In experiments on InAgTe2 (I-42d), the formation enthalpy is -115 kJ/mol (at 298 K, by electromotive force measurements). Calculations on chalcopyrite InAgTe₂ with DFT (PBE) (remark: doubtful: it includes the strain energy of another functional's geometry) yield a formation energy per atom of -0.23 eV per atom.
With DFT (PBE), we obtain for ScInGaAlO6 in R3 (2 + 2 superlattice) a formation energy per atom of -2.42 eV per atom.
With LAK, we obtain for α-SnCsI₃ (remark: doubtful: it includes the strain energy of another functional's geometry) a formation energy per atom of -1.17 eV per atom.
With optB88-vdW, we obtain for ordered PbSnSTe₀.₅Se₀.₅ in Pm (SL with (m, n) = (3, 3)) a formation energy per atom of -0.54 eV per atom.
In the lab, CaCl2 (hydrophilite, Pnnm) shows a formation enthalpy of -795.8 kJ/mol, or -2.749 eV/atom (298.15 K). Calculations on CaCl2 in Fm-3m with revPBE yield a formation energy per atom of -2.29 eV per atom.
With r2SCAN meta-GGA, we obtain for AlScBi₂O₆ in R3m (SL with (m, n) = (1, 1)) (remark: doubtful: it includes the strain energy of another functional's geometry) a formation energy per atom of -2.44 eV per atom.
Calculations on SnPdTe₂ in P2₁/m with DFT-LDA (remark: doubtful: it includes the strain energy of another functional's geometry) yield a formation energy per atom of -0.23 eV per atom.
Calculations on AgMgLi₂ in P4/mmm (SL with (m, n) = (1, 1)) with DFT (PBEsol) yield a formation energy per atom of -0.15 eV per atom.
Calculations on ordered Na₀.₅Li₀.₅SbSe₂ in Pmm2 (SL with (m, n) = (3, 3)) with r2SCAN meta-GGA yield a formation energy per atom of -0.69 eV per atom.
Calculations on VWTaTiC₂ in Pm (SL with (m, n) = (2, 2)) with DFT (PBE) yield a formation energy per atom of -0.52 eV per atom.
Calculations on ZnAgMn₆N₂ in P4/mmm with PET-OMat-S (machine-learned potential) yield a formation energy per atom of -0.21 eV per atom.
With SCAN, we obtain for NbCoPtAl in Pmmm (remark: doubtful: it includes the strain energy of another functional's geometry) a formation energy per atom of -0.54 eV per atom.
With MACE-MPA-0+D3(BJ) (machine-learned potential), we obtain for Mg₃AsP in P4̄2m (SL with (m, n) = (2, 2)) a formation energy per atom of -0.45 eV per atom.
With r2SCAN meta-GGA, we obtain for Zn₃Hg₂CdSe₃S₃ in Cm (SL with (m, n) = (1, 1)) a formation energy per atom of -0.60 eV per atom.
With DFT (PBEsol), we obtain for ordered Li₂InSb₀.₅As₀.₅ in P4/mmm (SL with (m, n) = (1, 1)) a formation energy per atom of -0.35 eV per atom.
Calculations on ordered Cd₀.₅Zn₀.₅O in Pmc2₁ with SevenNet-l3i5 (machine-learned potential) yield a formation energy per atom of -1.21 eV per atom.
Calculations on ordered Be₄CuMg₀.₅Cd₀.₅ in P4̄m2 (SL with (m, n) = (2, 2)) with SevenNet-0 (machine-learned potential) yield a formation energy per atom of 0.00 eV per atom.
Calculations on a sheet of WSSe with r²SCAN+rVV10 (remark: doubtful: it includes the strain energy of another functional's geometry) yield a formation energy per atom of -0.71 eV per atom.
Calculations on ordered Sn₀.₅Ge₀.₅SSe₀.₇₅Te₀.₂₅ in P3m1 (SL with (m, n) = (2, 2)) with r²SCAN+rVV10 (remark: doubtful: it includes the strain energy of another functional's geometry) yield a formation energy per atom of -0.28 eV per atom.
With r2SCAN meta-GGA, we obtain for GaAlCO in R3m (SL with (m, n) = (2, 2)) (remark: doubtful: it includes the strain energy of another functional's geometry) a formation energy per atom of -0.91 eV per atom.
With optB88-vdW, we obtain for ZrHfSO in P3m1 (SL with (m, n) = (1, 1)) a formation energy per atom of -2.08 eV per atom.
With PET-MAD-S 1.6 (machine-learned potential), we obtain for ordered Zn₀.₅Hg₀.₅S₀.₅Te₀.₅ in P3m1 a formation energy per atom of -0.45 eV per atom.
Calculations on AlIn₂N₃ in P3m1 with PBE+D3 (remark: doubtful: it includes the strain energy of another functional's geometry) yield a formation energy per atom of -0.37 eV per atom.
Calculations on MoTiN₂ in P6̄m2 with revTPSS (remark: doubtful: it includes the strain energy of another functional's geometry) yield a formation energy per atom of -1.09 eV per atom.